DFT results

Within rev-vdW-DF2, Ba4PbTe5 in I4/mmm is found to have an average volume per atom of 42.1 A^3/atom.

Within DFT-PBEsol, TaMoAs2 in Imm2 (-1% biaxial strain in the (100) plane) is found to have an average volume per atom of 16.2 A^3/atom.

Within DFT (r2SCAN), Hg4SnPb3S4 in P3m1, No. 156 is found to have an average volume per atom of 28.4 A^3/atom.

V3Mn in P4/mmm, No. 123 was studied in hybrid DFT (HSE06), where its average volume per atom equals 12.2 A^3/atom.

MgNbNi2 in P4/mmm, No. 123 was studied in PET-OMat-S (machine-learned potential), where its average volume per atom equals 14.2 A^3/atom.

rhombohedral Al4C3 in R-3m (+0.75% biaxial strain in the (11-20) plane) was studied in DFT-PBEsol, where its average volume per atom equals 11.6 A^3/atom. In experiments on unstrained Al4C3 (R-3m), the volume is 11.42 Å³/atom (diffraction).

PdPtNi2Ge2 in P4mm was studied in DFT-PBEsol, where its average volume per atom equals 13.3 A^3/atom.

Within hybrid DFT (HSE06), InAlSb2 in R3m, No. 160 is found to have an average volume per atom of 32.1 A^3/atom.

Within DFT (LDA), NaK2P in Fm-3m, No. 225 is found to have an average volume per atom of 27.2 A^3/atom.

Within DFT-PBEsol, Sr2AlAsO6 in Fm-3m, No. 225 ([111] axis strained uniaxially by +2%) is found to have an average volume per atom of 10.9 A^3/atom.

foordite tin niobate (-1.5% equibiaxial strain in (001)) was studied in DFT-PBEsol, where its average volume per atom equals 12.6 A^3/atom. Experiment gives unstrained SnNb2O6 (C2/c) a volume of 12.87 Å³/atom (diffraction).

PtPd in P-6m2, No. 187 was studied in hybrid DFT (HSE06), where its average volume per atom equals 15.0 A^3/atom.

Ti2MoNi in Cmmm, No. 65 was studied in r2SCAN+rVV10, where its average volume per atom equals 14.5 A^3/atom.

ScNi3Al4 in Im-3m, No. 229 was studied in DFT (LDA), where its average volume per atom equals 13.1 A^3/atom.

Sc2IrAg in P4/mmm, No. 123 was studied in DFT (r2SCAN), where its average volume per atom equals 18.2 A^3/atom.

Rh3CuNi4 in P4/mmm, No. 123 was studied in DFT-PBEsol, where its average volume per atom equals 11.7 A^3/atom.

MgGe4O9 in C2 was studied in MACE-MPA-0 (machine-learned potential), where its average volume per atom equals 11.9 A^3/atom.

SrRuIrAs2 in I-4m2, No. 119 was studied in DFT (LDA), where its average volume per atom equals 19.2 A^3/atom.

NaCaAt3 in P6_3/mmc, No. 194 (under an applied pressure of 3 GPa) was studied in DFT-PBEsol, where its average volume per atom equals 38.6 A^3/atom.

CaMg2Ga4 in I4/mmm, No. 139 was studied in PET-MAD-S 1.6 (machine-learned potential), where its average volume per atom equals 20.0 A^3/atom.

W2Nb2SSe7 in P3m1 was studied in rVV10, where its average volume per atom equals 21.8 A^3/atom.

Ba2ZnAl in P4/mmm, No. 123 was studied in mBEEF, where its average volume per atom equals 36.2 A^3/atom.

Within rigid-ion Morse (force field), MnSiO3 in R-3 (-0.8% biaxial strain in the (0001) plane) is found to have an average volume per atom of 9.7 A^3/atom. Experiment gives unstrained MnSiO3 (P-1) a volume of 11.60 Å³/atom (diffraction).

Hf3TaPd2 in P4mm, No. 99 was studied in PET-OMat-S (machine-learned potential), where its average volume per atom equals 19.1 A^3/atom.

Within DFT (r2SCAN), chalcopyrite zinc germanium diarsenide in I-42d, No. 122 (under an applied pressure of 2 GPa) is found to have an average volume per atom of 21.9 A^3/atom. As measured, ZnGeAs2 (I-42d) at ambient pressure has a volume of 22.40 Å³/atom (diffraction).

CsPbO6I in P312, No. 149 was studied in hybrid DFT (HSE06), where its average volume per atom equals 19.4 A^3/atom.

Within DFT-PBEsol, Si2MoWO10 in P-1 is found to have an average volume per atom of 12.8 A^3/atom.

Li2TlGaTe4 in I-4, No. 82 was studied in DFT (r2SCAN), where its average volume per atom equals 32.3 A^3/atom.

YLuTaAsO8 in I-4m2 was studied in PET-OMAD-S (machine-learned potential), where its average volume per atom equals 13.8 A^3/atom.

Within DFT (r2SCAN), In4AlPAs4 in Imm2 (at 4.5 GPa) is found to have an average volume per atom of 25.1 A^3/atom.

Ta2TiN3 in Amm2, No. 38 was studied in optB86b-vdW, where its average volume per atom equals 10.5 A^3/atom.

Within DFT (r2SCAN), cubic perovskite strontium metasilicate (under an applied pressure of 5 GPa) is found to have an average volume per atom of 9.6 A^3/atom. As measured, SrSiO3 (C2/c) at ambient pressure has a volume of 14.92 Å³/atom (293 K, diffraction).